Calculated properties

Ni$_{3}$Ti$_{2}$O$_{8}$ [C2/m] by r²SCAN+U -> maximum atomic magnetic moment μ$_{max}$ 1.67 μ_B, magnetization 0.00 T, min(E$_{non}$-FM) − E$_{FM}$ -90 meV per magnetic atom
LuMnNi4 [F-43m] by DFT (r2SCAN) -> maximum atomic magnetic moment μ$_{max}$ 4.08 μ_B, magnetization 0.83 T, modulus of the electron spin polarization P(E$_{F}$) 70 %, min(E$_{non}$-FM) − E$_{FM}$ 92 meV per magnetic atom
o-lutetium manganite by r²SCAN+U+rVV10 -> maximum atomic magnetic moment μ$_{max}$ 3.33 μ_B, magnetization 0.86 T, min(E$_{non}$-FM) − E$_{FM}$ 4 meV per magnetic atom; vs measured: ordered moment 3.37 μB (for Mn, 8 K, neutron powder diffraction)
MnCo$_{3}$ [Fm$\bar{3}$m] by DFT (r2SCAN) -> maximum atomic magnetic moment μ$_{max}$ 3.36 μ_B, magnetization 2.30 T, modulus of the electron spin polarization P(E$_{F}$) 55 %, min(E$_{non}$-FM) − E$_{FM}$ 200 meV per magnetic atom; vs measured: Co0.75Mn0.25 (alloy, Fm-3m): ordered moment 0.6 μB (for Co, average moment), saturation moment per atom 0.5 μB (magnetisation)